DFT results

[PBE] InGaSc2N4 (P3m1): calculated energy band gap = 1.54 eV
[PET-OMAD-S (machine-learned potential)] LiLaTi2O6 (I-42m), under 3 GPa: mean atomic volume = 11.0 Å^3/atom
[PBEsol] ordered Ge0.5Sn0.5 (Fm-3m): mean atomic volume = 23.2 Å^3/atom
[PET-MAD-S 1.6 (machine-learned potential)] Ti2TaNbSi8 (Cm): Voigt–Reuss–Hill shear modulus = 96.41 GPa, E_VRH = 235.8 GPa, Voigt-Reuss-Hill Poisson ratio ν_VRH = 0.223, vL (polycrystal) = 6.865 km s⁻¹, S-wave velocity of the polycrystalline material = 4.101 km s⁻¹, Debye temperature from elastic constants = 556.1 K
[optB88-vdW] ZrWGe4 (P2), +0.5% biaxial strain in the (001) plane: density of states within about 0.4 eV of the Fermi energy = 0.359 states/eV per atom
[PBEsol] indium metal (Cmce): mean atomic volume = 28.3 Å^3/atom; vs measured: In (I4/mmm): volume 26.02 Å³/atom (diffraction)
[GW (G0W0@LDA)] rhombohedral KNbO3 (R3m): calculated energy band gap = 3.59 eV
[PBEsol] alpha-GeTe (R3m), -1.6% biaxial strain in the (10-10) plane: calculated energy band gap = 0.23 eV; vs measured: unstrained GeTe (R3m): optical gap 0.8 eV (crystalline, approximate absorption edge, probably Burstein-shifted above the true gap)
[PBEsol] ordered CdSe0.5Te0.5 (P-4m2), under biaxial strain of -1.6% in the (001) plane: lattice strain Δd/d0 of the (001) planes = 2.244 %
[LDA] ordered Si0.1Ge0.9 (Imm2) (remark: doubtful: the gap is so narrow that the bands may be crossed or inverted): calculated energy band gap = 0.14 eV
[WC] Ni3Zn3GaSb (Amm2), under biaxial strain of +1.2% in the (001) plane: density of states within about 0.2 eV of the Fermi energy = 0.406 states/eV per atom
[PBEsol] Sr2Pd5Cd5 (P-6m2): density of states within about 0.4 eV of the Fermi energy = 0.416 states/eV per atom
[HSE06] ordered ZnSe0.5Te0.5, two-dimensional crystal, fixed Sn2SeTe cell (remark: doubtful: a control may not isolate what it is meant to, or may not be quite as described): CBM depth below vacuum = 3.63 eV
[r²SCAN] Sr5Cr3O10 (I4/mmm): largest local magnetic moment (spin contribution) = 3.420 Bohr magnetons
[PBEsol] ordered CdTe0.25S0.75 (P-43m), uniaxial strain ε = +1.6% along [111]: mh* (harmonic average over directions) = 0.203 mₑ, total energy per atom referenced to zero strain = 1.220 meV per atom, σ_uniaxial (tensile > 0) = 1.006 GPa
[PBEsol] Pb3Ti2SnO9 (Pm): calculated energy band gap = 2.18 eV